Calculated properties

formula & space group & system & method & result & observed \\
\hline
Hf7Pt8AlGe8 & F-43m & neutral Hf vacancy, Hf-rich & r²SCAN & defect formation enthalpy ΔHf 4.5 eV & - \\
strontium aluminate & Fd-3m & - & HSE06 & theoretical direct gap Eg^dir 5.45 eV & SrAl2O4 (P21): band gap = 6.5 eV \\
Zr3Si4Se & I-4m2 & - & r²SCAN & cell volume per atom 18 Å³ per atom & - \\
Bi7Se11 & P3m1 & (0001)-oriented surface & r2SCAN+rVV10 & surface energy 0.1 J m⁻² & - \\
Ba5Ru9O28 & P1 & - & r²SCAN & cell volume per atom 16 Å³ per atom & - \\
BaIr4As12 & Im-3 & - & r2SCAN+rVV10 & shear modulus of elasticity 63 GPa; modulus of elasticity 163 GPa & - \\
aluminum arsenate & P21/c & - & r²SCAN & shear modulus of elasticity 66 GPa; modulus of elasticity 166 GPa & - \\
cubic perovskite LaCuO3 & - & - & r2SCAN+U+rVV10 & ρ 7.39 g/cm^3; energy relative to the most stable decomposition products 20 meV/atom & - \\